{"formula": "LiCu2P2", "sg": "I4/mmm, no. 139", "case": "under uniaxial strain of +2.4% in the [001] direction", "xc": "PBE", "lattice constant a [angstrom]": 3.863, "c-axis lattice parameter [angstrom]": 9.750, "density ρ [g/cc]": 4.473, "mean NN distance [angstrom]": 2.401, "shortest center-to-vertex distance in the Cu coordination polyhedron [angstrom]": 2.357, "d_max from Cu to its first coordination shell [angstrom]": 2.357, "experiment": "unstrained LiCu2P2 (I4/mmm): a = 3.887, c = 9.55 Å (diffraction)"}
{"formula": "Cs2AgBiIBr5", "sg": "I4mm, no. 107", "xc": "SCAN", "electron band mass [mₑ]": 0.27}
{"formula": "ordered ZnSe0.5Te0.5", "sg": "R3m, no. 160", "case": "under uniaxial strain of +2% in the [0001] direction", "xc": "RPBE", "V/N [Å3/atom]": 29.1}
{"formula": "Cd4HfSnO8", "sg": "P2/m, no. 10", "case": "biaxial ε∥ = -1%, (010) plane", "xc": "PBEsol", "remark": "doubtful", "hole effective mass (harmonic mean over directions) [mₑ]": 1.936}
{"formula": "Ge2Sc2Te5", "sg": "P-3m1", "xc": "rev-vdW-DF2", "V/N [Å3/atom]": 28.5}
{"formula": "ReSSe", "sg": "P-3m1, no. 164", "xc": "r²SCAN+rVV10", "calculated energy gap [eV]": 0.00, "experiment": "ReSSe (alloy, P-1): optical gap 1.39 eV (exciton peak in optical absorption)"}
{"formula": "LaAgV2O6", "sg": "P4/mmm", "case": "at 2 GPa", "xc": "PBE", "electronic DOS in a window of about ±0.2 eV centered on the Fermi energy [states/eV per atom]": 0.268, "largest single-site spin moment (m_max) [μB]": 0.752}
{"formula": "ordered Hf0.5Zr0.5O2", "sg": "Pmn21, no. 31", "case": "at 2 GPa", "xc": "PBE", "hole effective mass (harmonic mean over directions) [mₑ]": 2.013}
{"formula": "As2Te3", "case": "2D form", "xc": "PBEsol", "lattice constant a [angstrom]": 3.984, "b lattice parameter [angstrom]": 9.943, "mean NN distance [angstrom]": 2.716, "thickness between the outermost atoms [angstrom]": 6.018, "shortest center-to-vertex distance in the Te coordination polyhedron [angstrom]": 2.639, "d_max from Te to its first coordination shell [angstrom]": 3.191}
{"formula": "SrO2", "sg": "Cmmm", "case": "at 4 GPa", "xc": "LDA", "relative enthalpy ΔH vs. the I4/mmm polymorph [meV atom⁻¹]": 135.4}
{"formula": "PbSnTi2O6", "sg": "P4/mmm, no. 123", "xc": "PBE", "remark": "doubtful", "electron band mass [mₑ]": 0.69}
{"formula": "HfTiNb2N4", "sg": "P2/m, no. 10", "case": "under uniaxial strain of +1% in the [010] direction", "xc": "PET-OMat-S (machine-learned potential)", "V/N [Å3/atom]": 10.9}
{"formula": "TiSeTe", "case": "2D form", "xc": "r2SCAN", "remark": "doubtful", "vacuum work function [eV]": 5.05}
{"formula": "HgZn7SeTe7", "sg": "Pm", "case": "+1% uniaxial strain along [001]", "xc": "PBE", "electron band mass [mₑ]": 0.06}
{"formula": "Heusler TiAlRu2", "sg": "Fm-3m", "xc": "LDA", "lowest zone-centre optic mode frequency (negative when imaginary) [cm^-1]": 195.2}
{"formula": "HfVO4", "sg": "P21, no. 4", "xc": "PBEsol", "density ρ [g/cc]": 8.219, "mean NN distance [angstrom]": 1.938, "lattice constant a [angstrom]": 4.813, "b lattice parameter [angstrom]": 4.888, "c-axis lattice parameter [angstrom]": 5.040, "angle between the a and c axes of the conventional cell [deg]": 90.69}
{"formula": "GeS", "sg": "R3m, no. 160", "case": "-4.5% (0001) biaxial strain, out-of-plane dimension fixed", "xc": "PBEsol", "strain energy [meV atom⁻¹]": 43.42, "mean in-plane stress σ∥ (positive = tensile) [GPa]": -8.258}
{"formula": "Al4TeSe2S", "case": "2D form, +1.5% in-plane biaxial strain", "xc": "HSE06@PBE", "remark": "doubtful", "E_vac − E_VBM [eV]": 6.11}
{"formula": "BaSrTi2O6", "sg": "Fm-3m", "case": "-2.4% biaxial strain in the (110) plane", "xc": "LDA", "calculated lowest direct bandgap [eV]": 1.747, "experiment": "BaSrTi2O6 (alloy, Pm-3m): smallest direct gap 3.96 eV (film, optical transmittance)"}
{"formula": "HfZrSi2O8", "sg": "I-4m2", "xc": "r2SCAN", "hole effective mass (harmonic mean over directions) [mₑ]": 2.362}
{"formula": "LuCu2Li", "sg": "Fm-3m", "case": "on the lattice of LuCu2In", "xc": "PET-OMAD-S (machine-learned potential)", "remark": "without LO-TO splitting", "highest phonon wavenumber at q = 0 (without LO–TO splitting) [cm^-1]": 312}
{"formula": "LaTa3O9", "sg": "C2/m", "xc": "PBE0@PBE", "calculated energy gap [eV]": 4.84, "experiment": "LaTa3O9 (perovskite): band gap 3.87 eV"}
{"formula": "Pb2HfNbO6", "sg": "P4/mmm", "case": "+2.4% biaxial strain in the (110) plane, other dimensions held", "xc": "PBEsol", "electronic DOS in a window of about ±0.2 eV centered on the Fermi energy [states/eV per atom]": 0.451, "strain energy [meV atom⁻¹]": 19.30, "mean in-plane stress σ∥ (positive = tensile) [GPa]": 9.299}
{"formula": "ZnAu2Sb2", "sg": "I4/mmm", "xc": "PBE", "formation energy from the elements [eV atom⁻¹]": 0.16}
{"formula": "PbSe", "sg": "P63/mmc, no. 194", "xc": "r2SCAN", "formation energy from the elements [eV atom⁻¹]": -0.56, "experiment": "PbSe (Fm-3m): formation enthalpy -102.9 kJ/mol, or -0.5332 eV/atom (298 K)"}
{"formula": "HfZrTi2Si4", "sg": "Pmmm, no. 47", "xc": "PBEsol", "electronic DOS in a window of about ±0.2 eV centered on the Fermi energy [states/eV per atom]": 0.506}
{"formula": "chalcopyrite LiAlTe2", "xc": "PBEsol", "density ρ [g/cc]": 4.074, "mean NN distance [angstrom]": 2.650, "lattice constant a [angstrom]": 6.334, "c-axis lattice parameter [angstrom]": 11.75, "mean distance d_avg of the 4 nearest atoms from the Al site [angstrom]": 2.621, "experiment": "a = 6.351, c = 11.691 Å"}
{"formula": "Ba2ZrPbO6", "sg": "P4/mmm, no. 123", "case": "biaxial ε∥ = +3%, (001) plane", "xc": "PET-OMAD-S+D3(BJ) (machine-learned potential)", "strain energy [meV atom⁻¹]": 23.47, "mean in-plane stress σ∥ (positive = tensile) [GPa]": 7.913}
{"formula": "Fe3Co3Ni2", "sg": "Pmmm, no. 47", "case": "at 6 GPa", "xc": "PBEsol", "lattice constant a [angstrom]": 3.419, "b lattice parameter [angstrom]": 3.463, "c-axis lattice parameter [angstrom]": 7.015, "density ρ [g/cc]": 9.231, "mean NN distance [angstrom]": 2.431, "shortest center-to-vertex distance in the Fe coordination polyhedron [angstrom]": 2.428}
{"formula": "Li2TaNbO6", "sg": "R3, no. 146", "xc": "optB86b-vdW", "calculated lowest direct bandgap [eV]": 3.540}
{"formula": "Al7As6Sb", "sg": "I-4m2, no. 119", "xc": "PBEsol", "V/N [Å3/atom]": 23.8}
{"formula": "BaSrZr2O6", "sg": "P4/mmm, no. 123", "case": "biaxial ε∥ = +3%, (001) plane", "xc": "TPSS", "V/N [Å3/atom]": 15.4}